Calculations on MoN (P63/mmc) with r²SCAN+D3(BJ)-ATM yield a V/N of 9.9 Å3/atom. Experimentally, MoN (P63mc) has a volume of 10.01 Å³/atom (diffraction).
Calculations on LiCaMg2 (P4/mmm) with PET-MAD-S 1.6 (machine-learned potential) yield a V/N of 25.9 Å3/atom.
Calculations on IrRhNiAl3 (P4mm) with DFT (PBE) yield a V/N of 13.1 Å3/atom.
With PET-OMAD-S (machine-learned potential), we obtain for 2H-germanium a V/N of 22.8 Å3/atom. In the lab, Ge (Fd-3m) shows a volume of 22.63 Å³/atom (298 K, diffraction).
With SCAN, we obtain for Si4Ge3C (P-43m) a V/N of 18.0 Å3/atom.
Calculations on In4As3Sb (I-42m) with DFT (PBEsol) yield a V/N of 29.8 Å3/atom.
With Stillinger-Weber (force field), we obtain for ordered ZnSe0.25S0.75 (No. 8) a V/N of 20.6 Å3/atom.
Calculations on AgCa3 (No. 221) with DFT (PBE) yield a V/N of 32.4 Å3/atom.
Calculations on ordered Si0.125Ge0.875 (No. 215) with GFN1-xTB (tight binding) yield a V/N of 24.0 Å3/atom.
Calculations on Cd3Mg4O7 (No. 12) with r2SCAN meta-GGA yield a V/N of 11.1 Å3/atom.
Calculations on CsRbTeSe4 (Cm) with DFT (PBEsol) yield a V/N of 32.9 Å3/atom.
With rev-vdW-DF2, we obtain for ordered MoTe1.5S0.5 (No. 8) a V/N of 23.7 Å3/atom.